Calculated properties

PBE run on NiHgGe4 (P4/mmm), at a pressure of 6 GPa finished: cell volume per atom = 19 Å³/atom
PBE+D3 run on Sb2Se2Te (R-3m), (0001)-plane biaxial strain: +2% finished: cell volume per atom = 30 Å³/atom; vs experiment: unstrained Sb2Se2Te (R3m): volume 28.79 Å³/atom (diffraction)
MEAM (force field) run on NiPt (P3m1), +0.8% biaxial strain in the (11-20) plane finished: cell volume per atom = 13 Å³/atom
PBEsol run on ordered Mg0.375Cd0.25Zn0.375Te (Cmm2) finished: cell volume per atom = 31 Å³/atom
PET-OMat-S (machine-learned potential) run on GeSi2 (Cm), -0.75% biaxial strain in the (001) plane finished: cell volume per atom = 21 Å³/atom
PBEsol run on ordered In0.5Ga0.5P0.5Sb0.5 (P3m1), (0001)-plane biaxial strain: +1% finished: cell volume per atom = 27 Å³/atom
PBE run on ordered Nb0.5Ta0.5C (R-3m) finished: cell volume per atom = 11 Å³/atom
PBE run on LuAlO3 (P63/mmc) finished: cell volume per atom = 12 Å³/atom
r²SCAN+D3(BJ) run on CdO (Fm-3m) finished: cell volume per atom = 13 Å³/atom; vs experiment: volume 12.94 Å³/atom (diffraction)
LDA run on In2GaSb2Bi (Imm2), uniaxial [001] strain of -4.5% finished: cell volume per atom = 33 Å³/atom
PBEsol run on LaFeO3 (R-3c) finished: cell volume per atom = 11 Å³/atom; vs experiment: LaFeO3 (Pnma): volume 12.14 Å³/atom (275 K, diffraction)
PBE run on Ge4Si3 (R3m), (0001)-plane biaxial strain: -1.2% finished: cell volume per atom = 22 Å³/atom
PBEsol run on Ge2Si5 (R3m) finished: cell volume per atom = 21 Å³/atom
r²SCAN run on TiNbRu4IrAl3 (Amm2), (100)-plane biaxial strain: -0.75% finished: cell volume per atom = 14 Å³/atom
rev-vdW-DF2 run on ordered W0.5Mo0.5Te2 (P-6m2) finished: cell volume per atom = 25 Å³/atom
SevenNet-l3i5 (machine-learned potential) run on InAl5Sb2As4 (Pmm2) finished: cell volume per atom = 27 Å³/atom
PET-MAD-S 1.6 (machine-learned potential) run on ScCo3B2 (P6/mmm), (11-20)-plane biaxial strain: -0.75% finished: cell volume per atom = 10 Å³/atom; vs experiment: unstrained ScCo3B2 (P6/mmm): volume 10.27 Å³/atom (diffraction)
PBE+D3(BJ) run on TaMo3S6Se2 (Pm), -2% biaxial strain in the (001) plane finished: cell volume per atom = 18 Å³/atom
GFN1-xTB (tight binding) run on bcc Ru finished: cell volume per atom = 15 Å³/atom; vs experiment: Ru (P63/mmc): volume 13.55 Å³/atom (diffraction)
PBE run on ScSi2TaO8 (I-4) finished: cell volume per atom = 10 Å³/atom
MACE-MPA-0 (machine-learned potential) run on Sc6MgCdC2 (Fm-3m), -1.5% biaxial strain in the (001) plane finished: cell volume per atom = 19 Å³/atom
PET-OMAD-S (machine-learned potential) run on HgZnGa4S8 (C2) finished: cell volume per atom = 21 Å³/atom
PBEsol run on HgBa2FeO4 (P4/mmm) finished: cell volume per atom = 18 Å³/atom
MACE-MPA-0 (machine-learned potential) run on ordered In0.5Al0.5Sb (P-4m2), (001)-plane biaxial strain: -0.75% finished: cell volume per atom = 33 Å³/atom